crystal, symmetry, system, method, remark, ionization potential [eV], experiment
trigonal Ga2SeS, "P3m1, #156", "freestanding sheet, 3 layers", PBE+D3(BJ), doubtful, 5.90, -
rhombohedral magnesium silicon nitride (11-20) surface, "R3m, #160", 9.2 Å film, HSE06@PBE, -, 5.62, -
YScN2, C2/m, "(010) surface, 5.0 Å film", HSEsol, "doubtful: the step to a band edge, which was taken from another method's bands, may not hold here", 3.42, -
B3AlN4, P3m1, "(11-20) surface, 4.0 Å film", GGA-PBEsol, -, 5.29, -
WSSe, Cm, "sheet, 1 layer", PBE+D3(BJ), -, 5.32, -
delafossite copper gallium oxide (11-20) surface, "R-3m, #166", 8.9 Å film, LDA, -, 5.15, -
trigonal InGaNAs (11-20) surface, "P3m1, #156", 3.6 Å film, RPBE, -, 5.03, -
tetragonal AlInN2 (110) surface, "P4/mmm, #123", 6.6 Å film, HSE06@PBE, -, 4.34, -
gallium phosphide, -, "(110) slab, about 8 Å thick, with N for the outermost P", vdW-DF-C09, -, 5.04, -
Sr4SSe3, R-3m, "(10-10) surface, 5.0 Å film", GGA-PBEsol, -, 3.47, -
3C-silicon carbide (110) surface, "F-43m, #216", "6.2 Å film, hydrogen-capped", r²SCAN, -, 5.35, -
MgS, P63mc, "(10-10) surface, 10.5 Å film", GGA-PBEsol, -, 4.33, -
orthorhombic KNaTe (001) surface, "Pnma, #62", 13.9 Å film, HSE06@PBE, -, 4.01, -
wurtzite LiBr, P63mc, "(10-10) surface, 14.3 Å film", GGA-PBEsol, -, 7.07, -
trigonal Pb2STe (11-20) surface, "P3m1, #156", 8.6 Å film, HSE06@PBE, -, 4.73, -
tetragonal SnPb2S3 (110) surface, "I4/mmm, #139", 11.9 Å film, r²SCAN, -, 4.49, -
rhombohedral yttrium orthoaluminate (11-20) surface, "R-3c, #167", 7.9 Å film, GGA-PBEsol, -, 6.50, -
orthorhombic TiPdAlAs (100) surface, "Pmn2_1, #31", 3.6 Å film, GGA-PBE, -, 4.25, -
ceria (CeO2), Fm-3m, "(111) surface, 6.3 Å film", RPBE, -, 6.15, "CeO2 (Fm-3m): ionisation energy = 7.55 eV (film, (111) face, photoelectron spectroscopy)"
orthorhombic Ge2N2O (010) surface, "Cmc2_1, #36", 8.7 Å film, GGA-PBEsol, -, 6.62, -
Hf4S4TeSe3, -, sheet, PW91, -, 5.37, -
monoclinic yttrium tantalate (100) surface, "P2_1, #4", 10.2 Å film, HSE06@PBE, -, 7.97, -
monoclinic TiSn2S6, "C2/m, #12", "freestanding sheet, 2 layers", PBE+D3(BJ), -, 6.39, -
Na2BrCl, P4/mmm, "(110) surface, 11.5 Å film", PBE+D3(BJ), -, 6.56, -